At the r²SCAN level, Sc$_{4}$AuGa$_{12}$ [No. 229] shows an average volume per atom of 17 Å3/atom. According to r²SCAN, Ca2Au6Ge [P-3m1] has an average volume per atom of 20 Å3/atom. According to r²SCAN, GdMnFeSi2 [I-4m2] has an average volume per atom of 16 Å3/atom. According to r²SCAN, ScCoRuSi [No. 216] has an average volume per atom of 13 Å3/atom. At the r²SCAN level, RbBa(NH$_{2}$)$_{3}$ [No. 15] shows an average volume per atom of 14 Å3/atom. At the r²SCAN+rVV10 level, Rb2TbErTe4 [P2/m] shows an average volume per atom of 36 Å3/atom. Experimentally, ZnN4H8Te (P21) has a volume of 10.78 Å³/atom (293 K, diffraction). According to r²SCAN+rVV10, ZnN$_{4}$H$_{8}$Te [No. 4] has an average volume per atom of 10 Å3/atom. At the r²SCAN level, Ru$_{3}$Ge$_{7}$ [No. 229] shows an average volume per atom of 16 Å3/atom. At the r²SCAN+U+rVV10 level, WTeBr$_{9}$ [No. 11] shows an average volume per atom of 32 Å3/atom. According to r²SCAN, Hf$_{3}$NiRh$_{2}$InAl$_{2}$ [No. 38] has an average volume per atom of 17 Å3/atom. According to r²SCAN, Ba$_{8}$Mg$_{2}$In [No. 12] has an average volume per atom of 51 Å3/atom. According to r²SCAN+rVV10, Na4LiPa3Te8 [R-3m] has an average volume per atom of 31 Å3/atom. According to r²SCAN+U, Cs$_{3}$Mg$_{2}$PuBr$_{9}$ [No. 164] has an average volume per atom of 34 Å3/atom. At the r²SCAN+rVV10 level, MgCdSnCl$_{6}$ [No. 163] shows an average volume per atom of 25 Å3/atom. At the r²SCAN level, Ba2Rh4InSb3 [P-4m2] shows an average volume per atom of 23 Å3/atom. According to r²SCAN+rVV10, SnAs$_{4}$Se$_{7}$ [No. 164] has an average volume per atom of 24 Å3/atom. According to r²SCAN, FrSmO$_{2}$ [No. 166] has an average volume per atom of 20 Å3/atom. When LiMg4V3O12 (I-42d) is measured, the volume is 11.17 Å³/atom (diffraction). According to r²SCAN, LiMg4V3O12 [I-42d] has an average volume per atom of 11 Å3/atom. At the r²SCAN+U level, AgNiPtO4 [Imma] shows an average volume per atom of 12 Å3/atom. At the r²SCAN+rVV10 level, C$_{10}$H$_{10}$N$_{6}$O [No. 15] shows an average volume per atom of 9 Å3/atom. At the r²SCAN+rVV10 level, C$_{12}$H$_{24}$N$_{3}$O$_{12}$Tb [No. 146] shows an average volume per atom of 8 Å3/atom. According to r²SCAN+rVV10, C22H20CoN6O10 [P-1] has an average volume per atom of 9 Å3/atom. In the lab, KCa(NH2)3 (P21/c) shows a volume of 11.40 Å³/atom (diffraction). According to r²SCAN, KCa(NH$_{2}$)$_{3}$ [No. 14] has an average volume per atom of 11 Å3/atom. According to r²SCAN, LaScZn2 [Fm-3m] has an average volume per atom of 23 Å3/atom.